[vdW-DF2] Al₂GaInP₄ (R3m), -3% biaxial strain in (0001), no Poisson relaxation: calculated smallest direct gap = 1.673 eV
[GGA-PBEsol] NaCl-type caesium chloride, lattice parameters set to CsBr values: calculated smallest direct gap = 4.578 eV; vs experiment: unstrained CsCl (Pm-3m): band gap = 8.3 eV
[SCAN] Ag3PO4 (P-43n): calculated smallest direct gap = 0.614 eV
[LAK] GeSi₃ (P4̄m2): calculated smallest direct gap = 1.280 eV